{"formula": "TiNb2Br6", "sg": "P1", "xc": "HSE06", "computed E_g (direct) [eV]": 1.36}
{"formula": "Mg2 Nb1 O6 Sc1", "sg": "R3, no. 146", "xc": "r²SCANh", "computed E_g (direct) [eV]": 5.33, "volumetric mass density [g/cc]": 4.31, "E_compound − E_competing phases [meV atom⁻¹]": 21}
{"formula": "I4 Nb3 Se2", "sg": "Cc, no. 9", "xc": "r²SCAN+rVV10", "computed E_g (direct) [eV]": 0.56}
{"formula": "Na1 Sb1 Se2", "sg": "Fdd2, no. 43", "xc": "HSE06", "computed E_g (direct) [eV]": 1.50, "expt.": "Na1 Sb1 Se2 (Fm-3m): band gap 1.3 eV (298 K, approximate)"}
{"formula": "actinium oxyfluoride", "sg": "R3̄m, no. 166", "xc": "HSE06", "computed E_g (direct) [eV]": 5.87}
{"formula": "bismuthyl fluoride", "sg": "R3̄m, no. 166", "xc": "HSE06", "computed E_g (direct) [eV]": 4.43, "expt.": "BiOF (P4/nmm): band gap 3.6 eV (direct)"}
{"formula": "O5 S1 Si1", "sg": "I2₁2₁2₁, no. 24", "xc": "r²SCAN", "computed E_g (direct) [eV]": 6.22}
{"formula": "Mg(ClO₄)₂·2H₂O", "sg": "P1̄, no. 2", "xc": "HSE06+D3", "computed E_g (direct) [eV]": 8.02, "volumetric mass density [g/cc]": 2.26, "E_compound − E_competing phases [meV atom⁻¹]": 75}
{"formula": "cubic ZrO2", "sg": "Fm-3m", "xc": "HSE06", "computed E_g (direct) [eV]": 5.43, "volumetric mass density [g/cc]": 6.28, "E_compound − E_competing phases [meV atom⁻¹]": 58, "expt.": "density 6.09 g/cm³ (cubic, approximate); ZrO2 (monoclinic, P21/c): smallest direct gap 5.3 eV (electron energy loss spectroscopy)"}
{"formula": "RbTaS3", "sg": "Cmc21", "xc": "r²SCAN", "computed E_g (direct) [eV]": 1.41}
{"formula": "Ba1 O6 Ra2 Te1", "sg": "Fm3̄m, no. 225", "xc": "HSE06", "computed E_g (direct) [eV]": 5.11, "volumetric mass density [g/cc]": 7.70, "E_compound − E_competing phases [meV atom⁻¹]": -13}
{"formula": "ordered Ba₀.₅Sr₀.₅ZrO₃", "sg": "Cmcm, no. 63", "xc": "HSE06", "computed E_g (direct) [eV]": 4.97}
{"formula": "cotunnite-type calcium dichloride", "sg": "Pnma, no. 62", "xc": "HSE06", "computed E_g (direct) [eV]": 6.58, "expt.": "CaCl2 (Pnnm): band gap 10.5 eV (single crystal, XPS and quantum yield)"}
{"formula": "Cs1 Se3 Ta1", "sg": "P6₃mc, no. 186", "xc": "HSE06", "computed E_g (direct) [eV]": 0.55}
{"formula": "lithium metaborate", "sg": "R3, no. 146", "xc": "r²SCANh", "computed E_g (direct) [eV]": 6.83, "volumetric mass density [g/cc]": 1.87, "E_compound − E_competing phases [meV atom⁻¹]": 83, "expt.": "LiBO2 (P21/c): optical gap 7.56 eV (vacuum-UV transmission cutoff), density 2.223 g/cm³ (298 K)"}
{"formula": "Ac1 Nb1 O4", "sg": "Cmc2₁, no. 36", "xc": "HSE06", "computed E_g (direct) [eV]": 4.32}
{"formula": "Cu1 F6 Rh1", "sg": "R3̄, no. 148", "xc": "HSE06", "computed E_g (direct) [eV]": 1.44, "volumetric mass density [g/cc]": 5.00}
{"formula": "RbLa2I5", "sg": "I4/mcm", "xc": "HSE06+D3", "computed E_g (direct) [eV]": 0.79, "volumetric mass density [g/cc]": 5.80, "E_compound − E_competing phases [meV atom⁻¹]": 37}
{"formula": "Ba2 O6 Pb1 W1", "sg": "I4/m, no. 87", "xc": "HSE06", "computed E_g (direct) [eV]": 3.08}
{"formula": "Li3 S4 Ta1", "sg": "I4̄3m, no. 217", "xc": "HSE06", "computed E_g (direct) [eV]": 2.95, "volumetric mass density [g/cc]": 3.52}
{"formula": "B2 Cu1 Li1 Se4", "sg": "I4̄, no. 82", "xc": "r²SCANh", "computed E_g (direct) [eV]": 2.58, "volumetric mass density [g/cc]": 4.94}
{"formula": "As1 Cs1 Cu2", "sg": "I4₁/amd, no. 141", "xc": "HSE06", "computed E_g (direct) [eV]": 2.03, "volumetric mass density [g/cc]": 4.57, "E_compound − E_competing phases [meV atom⁻¹]": 45}
{"formula": "boroethane", "sg": "P2₁/c, no. 14", "case": "nonmagnetic calculation", "xc": "GGA-PBE", "computed E_g (direct) [eV]": 5.22}
{"formula": "Heusler compound Ru₂CrSi", "xc": "r²SCAN", "computed E_g (direct) [eV]": 0.32}
{"formula": "potassium monogermanide", "sg": "C2/c, no. 15", "xc": "HSE06", "computed E_g (direct) [eV]": 1.56}
{"formula": "LiSbS2", "sg": "C2/c", "xc": "HSE06", "computed E_g (direct) [eV]": 1.02, "volumetric mass density [g/cc]": 3.73}
{"formula": "gallium sesquitelluride", "sg": "Cc, no. 9", "xc": "HSEsol", "computed E_g (direct) [eV]": 1.49, "volumetric mass density [g/cc]": 5.66, "E_compound − E_competing phases [meV atom⁻¹]": -2, "expt.": "Ga2Te3 (cubic, F-43m): density 5.57 g/cm³ (298 K)"}
{"formula": "Au1 Fe1 O6 Sr2", "sg": "C2/m, no. 12", "xc": "r²SCAN+U", "computed E_g (direct) [eV]": 1.16}
{"formula": "Rb1 Se2 Tl1", "sg": "I4̄m2, no. 119", "xc": "HSEsol", "computed E_g (direct) [eV]": 1.14, "computed band gap in the presence of spin-orbit coupling [eV]": 1.03, "volumetric mass density [g/cc]": 5.99, "E_compound − E_competing phases [meV atom⁻¹]": 36}
{"formula": "F5 Mg1 O1 Tl2 Y1", "sg": "I4mm, no. 107", "case": "nonmagnetic calculation", "xc": "r²SCAN", "computed E_g (direct) [eV]": 3.24}
{"formula": "As2 Li3 P1 Y2", "sg": "R3m, no. 160", "xc": "HSE06", "computed E_g (direct) [eV]": 1.37}
{"formula": "NaCuAl2Te4", "sg": "I-42m", "xc": "HSEsol", "computed E_g (direct) [eV]": 1.68, "volumetric mass density [g/cc]": 4.54}